Computed values

According to r2SCAN+rVV10, BaBiAlS4 (space group P21/c) has a mean atomic volume of 26.3 Å³ per atom.

According to HSE06, Li4SiO4 (space group P42/nmc) has a mean atomic volume of 10.2 Å³ per atom.

Experimentally, BeK4As2 (R-3m) has a volume of 34.33 Å³/atom (diffraction). At the HSE06 level, BeK4As2 (space group R-3m) shows a mean atomic volume of 34.5 Å³ per atom.

When Co3O4 (Fd-3m) is measured, the volume is 9.43 Å³/atom (296 K, diffraction). According to r2SCAN+U+rVV10, Co3O4 (space group C2/m) has a mean atomic volume of 11.2 Å³ per atom.

According to PBEsol, TiH (space group P-42m) has a mean atomic volume of 9.5 Å³ per atom.

At the r2SCAN+rVV10 level, Na2AuBi (space group Cmcm) shows a mean atomic volume of 25.9 Å³ per atom.

At the r2SCAN level, Mg2Ni3GeO8 (space group R3m) shows a mean atomic volume of 10.0 Å³ per atom.

In experiments on FeCaO2Cl (C2/m), the volume is 16.21 Å³/atom (diffraction). According to r2SCAN, FeCaO2Cl (space group C2/m) has a mean atomic volume of 16.2 Å³ per atom.

At the r2SCAN level, GaTl4LiO4 (space group I-4) shows a mean atomic volume of 19.0 Å³ per atom.

According to r2SCAN+U, Be2Fe(PO4)2 (space group P-3) has a mean atomic volume of 10.2 Å³ per atom.

At the r2SCAN level, Zn2MgPr (space group Fm-3m) shows a mean atomic volume of 21.2 Å³ per atom.

As measured, Cs2TeOF4 (Cmcm) has a volume of 21.96 Å³/atom (diffraction). According to PBE, Cs2TeOF4 (space group Cmcm) has a mean atomic volume of 24.1 Å³ per atom.

At the vdW-DF3-opt2 level, Ir2AuAgO4 (space group R-3m) shows a mean atomic volume of 13.3 Å³ per atom.

At the r2SCAN+rVV10 level, MgBaSiS4 (space group I222) shows a mean atomic volume of 25.5 Å³ per atom.

According to vdW-DF-cx, CsLiPtSe3 (space group P21/m) has a mean atomic volume of 25.4 Å³ per atom.

At the r2SCAN level, RbSc(SO4)2 (space group R-3) shows a mean atomic volume of 14.7 Å³ per atom.

According to r2SCAN, RbSb2O3I (space group R3m) has a mean atomic volume of 26.8 Å³ per atom.

According to r2SCAN, MgBaLi3 (space group C2) has a mean atomic volume of 30.3 Å³ per atom.

At the r2SCAN+rVV10 level, TaBiSr2O6 (space group P2_1/c) shows a mean atomic volume of 14.6 Å³ per atom.

At the r2SCAN+rVV10 level, Mg5GeAs2 (space group R-3m) shows a mean atomic volume of 21.1 Å³ per atom.

In the lab, K2Te3 (Pnma) shows a volume of 38.32 Å³/atom (diffraction). According to r2SCAN+rVV10, potassium tritelluride (K2Te3) (space group Imma) has a mean atomic volume of 38.7 Å³ per atom.

According to r2SCAN, Ba5Nb2O11 (space group C2/m) has a mean atomic volume of 15.7 Å³ per atom.

At the r2SCAN level, CsAgBr3 (space group C2/m) shows a mean atomic volume of 33.4 Å³ per atom.

Experiment gives Cs2HfF6 (P-3m1) a volume of 19.65 Å³/atom (diffraction). At the PBE0 level, cesium hexafluorohafnate (Cs2HfF6) (space group P-3m1) shows a mean atomic volume of 20.5 Å³ per atom.

In experiments on TlNiO3 (P21/c), the volume is 10.66 Å³/atom (diffraction). According to r2SCAN+U+rVV10, thallium nickelate (TlNiO3) (space group R3) has a mean atomic volume of 10.7 Å³ per atom.

According to r2SCAN, USi2B2 (space group C2/m) has a mean atomic volume of 13.1 Å³ per atom.

At the r2SCAN level, ZnAu2Rb2As2 (space group C2/m) shows a mean atomic volume of 34.4 Å³ per atom.

According to r2SCAN, CoMoB2 (space group Pnma) has a mean atomic volume of 9.0 Å³ per atom.

Experimentally, Cu2ZnSnS4 (I-4) has a volume of 20.02 Å³/atom (293 K, diffraction). At the r2SCAN level, copper zinc tin sulfide (Cu2ZnSnS4) (space group I-42m) shows a mean atomic volume of 19.8 Å³ per atom.

When AgSbS2 (C2/c) is measured, the volume is 23.17 Å³/atom (diffraction). At the r2SCAN level, silver antimony sulfide (AgSbS2) (space group Fd-3m) shows a mean atomic volume of 21.3 Å³ per atom.

At the r2SCAN level, Co3Li2Na3N3 (space group P-62m) shows a mean atomic volume of 14.3 Å³ per atom.

At the optB86b-vdW level, ordered Hg4I0.5Br0.5 (space group R3m) shows a mean atomic volume of 29.7 Å³ per atom.